Simulation summary

Rb₂PbSe₂O₈ (R3̄m)
functional: revTPSS
hole effective mass (harmonic mean over directions): 2.776 m0

Co₄ZnGa₃ (P4/mmm)
functional: r²SCAN
bulk modulus B: 198 GPa

CO₂ (P4₂/mnm), under 8 GPa pressure
functional: r2SCAN+D3(BJ)
strong-absorption onset (α = 10 μm⁻¹): 8.031 eV
R(589 nm): 6.791 %
refractive index n (λ = 589 nm): 1.705
k (589 nm): 0.000
refractive index n (λ = 193 nm): 1.991
k (193 nm): 0.000
observed: CO2 (solid, Pa-3) at ambient pressure: refractive index = 1.41 (at 589 nm)

Al2S3 (Imm2)
functional: PBEsol
calculated energy gap: 1.83 eV
observed: Al2S3 (α, P61): band gap = 4.1 eV (300 K)

Fe₂AlB₂ MAB phase
functional: PBEsol+SOC
net magnetic moment μ: 0.47 μB/atom
observed: saturation moment per atom = 0.5 μB (orthorhombic AlFe2B2 type, powder, SQUID magnetometry)

GaIn2AlN4 (P4/mmm)
functional: SCAN
D(E) averaged from about 0.2 eV below to about 0.2 eV above E_F: 0.078 states/eV per atom

PtIr₃Al₄ (Im3̄m)
functional: HSE06
calculated energy gap: 0.00 eV

Cs2RbInF6 (Fm-3m)
functional: PET-MAD-S 1.6 (machine-learned potential)
heat of formation: -3.02 eV per atom

CrGa (Fd3̄m)
functional: mBEEF
net magnetic moment μ: 0.00 μB/atom

MgFeO2 (P4/mmm)
functional: r²SCAN
net magnetic moment μ: 1.00 μB/atom

Pb6MoW3O18 (R3)
functional: HSE06
calculated smallest direct gap: 3.802 eV

InAl₄P₂As₃ (Imm2)
functional: r²SCAN
crystal density: 3.709 g cm⁻³
nearest-neighbor distance averaged over all atoms: 2.424 Å
unit-cell edge length a: 4.007 Å
cell length b: 20.11 Å
unit-cell parameter c: 5.662 Å
average nearest-neighbor distance at the 4-coordinate Al site: 2.423 Å

Mn₂Pt₃Pd₃ (P1)
functional: MS-PBEl
net magnetic moment μ: 0.00 μB/atom

Pb₃MgS₄ (Pmn2₁)
functional: r²SCAN
heat of formation: -0.85 eV per atom

SrAg2C2O6 (P-3)
functional: r2SCAN+rVV10
heat of formation: -1.54 eV per atom

C₂F₆Hg₂O₆S₂ (P1̄), under 1.5 GPa pressure
functional: rVV10
remark: without LO-TO splitting
highest phonon wavenumber at q = 0 (without LO–TO splitting): 1173 cm-1

Pd₃Pt₃Si₈ (P2/m)
functional: PET-OMat-S (machine-learned potential)
G_Hill: 34.31 GPa
E_VRH: 95.19 GPa
Poisson's ratio (Voigt–Reuss–Hill average): 0.387
longitudinal sound velocity v_l (polycrystalline): 4.745 km s⁻¹
S-wave velocity of the polycrystalline material: 2.035 km s⁻¹
Debye temperature (elastic): 270.8 K

MnAlGe (Pmmn), 90° spiral spin structure
functional: HISS
remark: doubtful: it includes the strain energy of another functional's geometry
energy relative to the ferromagnetically initialized state: 143.6 meV per Mn atom

MgZn₃STe₃ (Amm2)
functional: r²SCAN
electron band mass: 0.15 m0

BaMn₂NP (Cmcm)
functional: mBEEF
remark: not the ground state; doubtful: the result may owe much to the strain of another method's geometry
net magnetic moment μ: 1.07 μB/atom

ScNi₂TaO₆ (R3)
functional: r²SCAN
net magnetic moment μ: 0.00 μB/atom

Ta3Cr5 (P4/mmm)
functional: r²SCAN
heat of formation: 0.17 eV per atom

Sc₂SbTe (Pmmn), fixed Sc₂SbSe cell
functional: HSEsol
calculated energy gap: 0.00 eV

MnS₆F₂ (C2/m), (010) biaxial strain, ε = -3.6%
functional: r2SCAN+SOC
net magnetic moment μ: 0.56 μB/atom

Ta₄V₆GeSi (P3̄m1)
functional: MS2
D(E) averaged from about 0.4 eV below to about 0.4 eV above E_F: 1.052 states/eV per atom

In₂AsSb (P1)
functional: r²SCAN
ΔE vs. Pmc21 order: 8.279 meV/atom

BeHgGe₂N₄ (C222)
functional: LAK
D(E) averaged from about 0.2 eV below to about 0.2 eV above E_F: 0.124 states/eV per atom

Cd3Be2STe4 (Cm), +4.5% shear strain between [010] and [100]
functional: LDA
hole effective mass (harmonic mean over directions): 0.252 m0

bcc V, [111] axis strained uniaxially by +0.75%
functional: PBEsol+DMFT
maximum PM-phase persistent d-shell moment: 0.331 μ_B
maximum short-time (τ = 0) d-shell moment: 1.930 μ_B
quasiparticle mass enhancement 1/Z: 1.350

NiRh₂Ge₃ (P3̄m1)
functional: SCAN
calculated energy gap: 0.00 eV

MoSi₇C₈ (P3m1)
functional: r²SCAN
heat of formation: -0.21 eV per atom

InAl₅AsSb₅ (P3m1)
functional: SevenNet-l3i5 (machine-learned potential)
G_Hill: 17.37 GPa
E_VRH: 46.48 GPa
elastic tensor component C11: 73.09 GPa
elastic tensor component C12: 35.92 GPa
elastic tensor component C13: 33.48 GPa
elastic tensor component C33: 78.32 GPa